DFT results

- ferberite (ferrous tungstate): HSEsol local spin moment on Fe 3.41 μ_B [experiment: ordered moment = 4.75 μB (for Fe, 30 K, neutron powder diffraction)]
- cohenite (triiron carbide): optB88-vdW local spin moment on Fe 1.83 μ_B